Simulation summary

MACE-MPA-0 (machine-learned potential) run on WCu7 (Fm-3m) finished: volume per atom = 13 Å³ per atom
HSE06 hybrid DFT run on Pt2CoNiAl4 (P4mm) finished: volume per atom = 13 Å³ per atom
DFT (PBEsol) run on TiTaNbMo6 (P312), +0.75% biaxial strain in the (0001) plane finished: volume per atom = 16 Å³ per atom
r²SCAN+D3(BJ) run on TiSnSSe3 (Cm), biaxial ε_∥ = -1%, (100) plane finished: volume per atom = 24 Å³ per atom
DFT (PBEsol) run on Y3C (R-3m), at 0.5 GPa finished: volume per atom = 24 Å³ per atom
PET-OMat-S (machine-learned potential) run on CuPd5 (R32) finished: volume per atom = 15 Å³ per atom
DFT (PBEsol) run on Mg3IrO6 (R-3) finished: volume per atom = 11 Å³ per atom
HSE06 hybrid DFT run on Ta3NbSn2Se12 (P1) finished: volume per atom = 27 Å³ per atom
rVV10 run on xenon (Xe) (Im-3m) finished: volume per atom = 55 Å³ per atom
PET-OMat-S (machine-learned potential) run on orthorhombic Ag3Sn, biaxial ε_∥ = +2%, (100) plane finished: volume per atom = 20 Å³ per atom [measured: unstrained Ag3Sn (Pmmn): volume 18.49 Å³/atom (diffraction)]
DFT-LDA run on Sn4TeS7 (P3m1), biaxial ε_∥ = +1.5%, (0001) plane finished: volume per atom = 23 Å³ per atom
HSE06 hybrid DFT run on PtAgRu6 (P4/mmm) finished: volume per atom = 14 Å³ per atom
r2SCAN meta-GGA run on Ag2HgSiSeTe3 (P1) finished: volume per atom = 31 Å³ per atom
DFT (PBEsol) run on TiNiGe4 (F222) finished: volume per atom = 15 Å³ per atom
r2SCAN meta-GGA run on La4GeAsTe2 (P2/m), biaxial ε_∥ = -1%, (010) plane finished: volume per atom = 32 Å³ per atom
PET-MAD-S 1.6 (machine-learned potential) run on PdCu4Mg3Zn (Fmm2) finished: volume per atom = 14 Å³ per atom